compound; space group; case; lab value; method; remark; result
AlGaMgO₄(112̄0) surface; R3m; 4.7 Å thick film; -; CHGNet 0.3.0 (machine-learned potential); -; E_surf 0.62 J/m^2
Cd₉Zn₂HgS₁₂; Cm; -; -; PBE; doubtful: it includes the strain energy of another functional's geometry; formation energy referenced to the Cm phases of Cd₃ZnS₄ and Cd₃HgS₄ -2.713 meV per atom
SnSiGe₂; P4̄m2; -; -; PBE; -; "DOS within ~0.4 eV of EF 0.060 states/eV per atom; isotropic shear modulus μ (Hill approximation) 39.11 GPa; Hill-averaged Young's modulus 95.46 GPa; formation energy referenced to the F4̄3m phases of SiGe and SnGe 48.47 meV per atom; ν (Hill average) 0.220; polycrystalline longitudinal sound velocity 4.806 km s⁻¹"
TaSn₂S₅Se; Cm; nanosheet, 1 ML; -; LDA; doubtful: it includes the strain energy of another functional's geometry; ΔEf -0.62 eV/atom
Ti2SiGe; C2/m; -; -; optB88-vdW; -; DOS within ~0.4 eV of EF 0.627 states/eV per atom
LuAlO₃; R3c; -; -; PBEsol; doubtful; mean separation ⟨d⟩ between lutetium and its 6 closest neighbors 2.249 Å
BaAlSiH; P3m1; Zn substituting for Al, under +0.5% of biaxial strain in the (0001) plane (on the ordered crystal's own axes), 1 in 9; -; PBE; doubtful; "total magnetization of the cell 0.226 Bohr magnetons; maximum site-projected spin moment 0.011 Bohr magnetons"
2H-GaP; -; -; GaP (F-43m): volume 20.24 Å³/atom (diffraction); PET-OMAD-S (machine-learned potential); -; cell volume per atom 20.1 A^3/atom
4H-Cu; P6₃/mmc; V_Cu (q = 0) (site 1 of 2), vs. pure elements, 36 atoms/cell; -; GFN1-xTB (tight binding); -; formation enthalpy 0.21 eV
NbZrZn2; Cmm2; -; -; PBE; -; "length of lattice vector a 4.158 Å; cell parameter along the b axis 4.145 Å; c-axis length 8.111 Å; calculated density 7.482 g/cm^3; average nearest-neighbour interatomic distance 2.775 Å; mean separation ⟨d⟩ between niobium and its 12 closest neighbors 2.977 Å"
CdZnSSe; P3m1; (11-20) surface, 8.2 Å film; -; PBEsol+D3(BJ); -; E_vac − E_VBM 6.03 eV
CdGa₂O₄ spinel; -; -; band gap 3.5 eV (powder, diffuse reflectance); PBE; -; "calculated largest eigenvalue gap in the neighborhood of the Fermi level 1.773 eV; calculated HOMO-LUMO gap 1.773 eV"
Ta₂O₅(010) surface; Pmmn; 6.5 Å thick film; -; PBEsol; -; E_surf 0.78 J/m^2
VTi₃Si₄; Pmmm; Hf_Ti (site 3 of 3), substitution level 1/12; -; PBEsol; -; DOS within ~0.4 eV of EF 0.639 states/eV per atom
KScO₂; R3̄m; -; -; r²SCAN; -; "calculated largest eigenvalue gap in the neighborhood of the Fermi level 4.289 eV; calculated HOMO-LUMO gap 4.289 eV"
AgNO₂; Imm2; nanosheet, 2-layer-thick film; -; r2SCAN+D3(BJ); -; E_vac − E_CBM 5.46 eV
Hf₂SSe₃; Pm; Te_Se (site 1 of 3), substitution level 1/12; -; r2SCAN+D3(BJ); -; "length of lattice vector a 6.212 Å; cell parameter along the b axis 3.726 Å; c-axis length 6.452 Å; mean distance between the dopant and its 3 nearest neighbours 2.869 Å; relative change in volume per atom 1.942 %"
rhombohedral SbI₃; -; nanosheet, 1 ML; -; PBE+D3(BJ); -; E_vac − E_CBM 3.89 eV
BN; Fmm2; nanosheet, 5-layer-thick film; BN (hexagonal (h-BN), P63/mmc): smallest direct gap 6.4 eV (film, 300 K, photocurrent spectroscopy); GLLB-SC; -; calculated smallest valence-to-conduction band gap at the same k-point 7.547 eV
YRh₂Ge₂(100) surface; I4/mmm; 6.1 Å thick film; -; PBEsol; -; DOS within ~0.2 eV of EF 0.583 states/eV per atom
AuCuO; Cmme; V_Au (q = 0), vs. pure elements, 24 atoms/cell; -; PBE+D3(BJ); -; formation enthalpy -0.26 eV
Ge₃Si₃N₈; P6̄; C_N (next to 3 Ge), substitution level 1/16; -; PBE; -; "total magnetization of the cell 1 Bohr magnetons; maximum site-projected spin moment 0.546 Bohr magnetons"
In₄TeSe₂S; P3m1; As_Se (site 2 of 2), with 25% arsenic; -; PBE+D3(BJ); -; "length of lattice vector a 4.064 Å; c-axis length 16.58 Å; mean distance between the dopant and its 3 nearest neighbours 2.621 Å; relative change in volume per atom -0.611 %"
AgGaSeTe(010) surface; Cc; 8.6 Å thick film; -; PBEsol; -; E_surf 0.32 J/m^2
ScInAlGaO6; R3; -; -; PBEsol; -; static εr 14.9
TiNbAlC; P-6m2; -; -; r²SCAN; -; "length of lattice vector a 3.069 Å; c-axis length 13.87 Å"
InGaAl₂Sb₄; P4̄m2; -; -; PBE; -; "isotropic shear modulus μ (Hill approximation) 26.17 GPa; Hill-averaged Young's modulus 65.76 GPa; C11 84.82 GPa; C12 17.64 GPa"
Si; -; Ga_Si, substitution level 1/54; -; r²SCAN; doubtful: it includes the strain energy of another functional's geometry; energy of substitution 0.70 eV
In₂Ga₃As₅(112̄0) surface; R3m; 8.3 Å thick film; -; PBEsol; -; E_vac − E_VBM 4.96 eV
Ge₃N₄; I4̄3d; C_N, with 12.5% carbon; -; SCAN; doubtful; calculated largest eigenvalue gap in the neighborhood of the Fermi level 0.771 eV
Al₆As₄PSb; Cm; Sn_Al (site 5 of 6), substitution level 1/12; -; PBE; -; "length of lattice vector a 21.28 Å; cell parameter along the b axis 4.130 Å; c-axis length 7.128 Å; mean distance between the dopant and its 4 nearest neighbours 2.705 Å; relative change in volume per atom 2.164 %"
SrAg4AsSb; R3m; Si substituting for As, 1 in 4; -; PBEsol; -; "length of lattice vector a 4.586 Å; c-axis length 24.58 Å; mean distance between the dopant and its 4 nearest neighbours 2.597 Å; relative change in volume per atom 0.025 %"